Simulation summary

[DFT-r2SCAN] Li5Mn2BiN2 [Cmcm]: magnetic moment = 0.00 μB per atom
[DFT-HSE06] K2NaTlF6 [Fm-3m]: computed least direct gap = 5.70 eV
[DFT-r2SCAN] chalcopyrite TlAgTe2: formation energy = -0.17 eV per atom; vs experiment: TlAgTe2 (I-4m2): formation enthalpy = -71.51 kJ/mol (298 K, EMF)
[DFT-PBEsol] NaCu2P [Cmcm]: volume = 15.7 Å³ per atom
[r²SCAN+U] Mn(BF4)F [C2/c]: largest atomic moment = 4.12 μB, magnetisation = 0.00 T, lead of parallel spins over the best other order = -11 meV per magnetic atom
[DFT-r2SCAN] Li3Sc(BO3)2 [P2_1/c]: volume = 9.6 Å³ per atom; vs experiment: volume = 9.69 Å³/atom (293 K, diffraction)
[DFT-r2SCAN] Li3Ti4O9 [Pm], ISPIN = 1: density = 3.56 g/cm³, cohesive energy = 6.04 eV/atom, states at Fermi level = 0.264 per eV per atom
[r²SCAN+D4] C8N4S6 [P-1]: density = 1.82 g/cm³, energy above competing phases = 423 meV/atom
[DFT-r2SCAN] U3Rh2CuZn3H2 [P-62m]: magnetic moment = 0.00 μB per atom
[DFT-r2SCAN] Ba5Fe11O20(BO3) [R3]: formation energy = -2.17 eV per atom
[r²SCAN+rVV10] Cs2LiCl3 [Cmcm]: volume = 30.6 Å³ per atom
[DFT-r2SCAN] U3Os3Pt2Si [R3m]: density = 17.81 g/cm³, energy above competing phases = 63 meV/atom, cohesive energy = 6.85 eV/atom, states at Fermi level = 0.87 per eV per atom
[DFT-PBEsol] Ti2O3 [Immm]: volume = 10.3 Å³ per atom; vs experiment: Ti2O3 (R-3c): volume = 10.44 Å³/atom (diffraction)
[r²SCAN+U] SrCo3I8 [P-3m1]: largest atomic moment = 2.65 μB, magnetisation = 0.00 T, lead of parallel spins over the best other order = -1 meV per magnetic atom
[DFT-HSE06] hexagonal LiIO3: computed least direct gap = 5.22 eV
[r²SCAN+U] Cs4NiO2Br3 [P-1]: volume = 37.3 Å³ per atom
[r²SCAN+U] CuFe(BO3)2 [R-3]: magnetic moment = 0.30 μB per atom
[DFT-r2SCAN] NaMgAlF6 [Cm]: bulk modulus = 77 GPa
[DFT-HSE06] SrHfF6 [P-31c]: computed least direct gap = 9.14 eV, density = 3.78 g/cm³, energy above competing phases = 14 meV/atom
[DFT-r2SCAN] BaPd4Ge4 [P4/mbm]: magnetic moment = 0.00 μB per atom
[DFT-HSE06] KCuCl3 [C2/m]: formation energy = -1.23 eV per atom; vs experiment: KCuCl3 (P21/c): formation enthalpy = -667 kJ/mol (single crystal, 298.15 K)
[DFT-r2SCAN] CsKPtP2 [Cmcm]: static dielectric constant = 12.1
[DFT-r2SCAN] Cu2MgNi2O5 [C2/m]: volume = 9.5 Å³ per atom
[the Bethe-Salpeter equation (on r²SCAN's bands)] Lu2ZnHfO6 [Cmc2_1]: binding energy of the lowest singlet exciton by the Bethe-Salpeter equation = 0.348 eV, height of the first bright exciton above the lowest singlet = 0.000 meV, separation of the lowest singlet from the first that isn't dark = 0.000 meV
[DFT-r2SCAN] Co6RhPd [P-6m2]: largest atomic moment = 2.04 μB, magnetisation = 1.52 T, size of the spin polarisation at Fermi level = 69 %, lead of parallel spins over the best other order = 68 meV per magnetic atom
[r²SCAN+U] Li2MnTeO6 [R3]: volume = 10.3 Å³ per atom
[DFT-r2SCAN] LiSrP [Pnma]: volume = 21.7 Å³ per atom
[DFT-r2SCAN] NaH2PO4 [Fdd2]: magnetic moment = 0.00 μB per atom
[DFT-r2SCAN] tau-boride Hf2Ni21B6: volume = 9.9 Å³ per atom
[PBEsol+U+V (U and V by linear response)] LiVF3 [R-3], element: V: largest moment of an atom by PBEsol+U+V = 2.25 μB
[r²SCAN+rVV10] Cu2PtCl6 [R-3]: volume = 20.9 Å³ per atom
[DFT-r2SCAN] K2CdAu2(CN)6 [C2/m]: formation energy = 0.07 eV per atom